Y2MoN4 (I4/mmm)
functional: r²SCAN
atomic volume: 13 Å3/atom

MoGa$_{2}$Si (#15)
functional: r²SCAN
atomic volume: 18 Å3/atom

Nb$_{2}$V$_{4}$O$_{9}$ (#144)
functional: r²SCAN
atomic volume: 11 Å3/atom

Bi$_{3}$O$_{4}$ (#15)
functional: r2SCAN+rVV10
atomic volume: 18 Å3/atom

Ag$_{10}$Cu$_{8}$Mg$_{2}$O$_{15}$ (#88)
functional: r2SCAN+rVV10
atomic volume: 13 Å3/atom

iridium(III) oxide (#206)
functional: r²SCAN
atomic volume: 11 Å3/atom

MnRu$_{4}$ (#166)
functional: r²SCAN
atomic volume: 14 Å3/atom

Au$_{3}$Ga$_{5}$Al (#156)
functional: r²SCAN
atomic volume: 19 Å3/atom

iridium oxide (#164)
functional: r2SCAN+rVV10
atomic volume: 11 Å3/atom
measured: IrO2 (P42/mnm): volume = 10.68 Å³/atom (diffraction)

AgMnVSe$_{4}$ (#74)
functional: r2SCAN+U
atomic volume: 23 Å3/atom

CaSiO$_{2}$ (#4)
functional: r²SCAN
atomic volume: 15 Å3/atom

BaReO$_{3}$ (#194)
functional: HSE06
atomic volume: 14 Å3/atom

Cu$_{2}$Ni$_{3}$S$_{4}$ (#166)
functional: r2SCAN+rVV10
atomic volume: 16 Å3/atom

PbPtSe (#198)
functional: r2SCAN+rVV10
atomic volume: 22 Å3/atom

SrSnGe$_{3}$ (#166)
functional: r2SCAN+rVV10
atomic volume: 27 Å3/atom

Ni$_{2}$Sc$_{2}$O$_{5}$ (#14)
functional: r2SCAN+U
atomic volume: 10 Å3/atom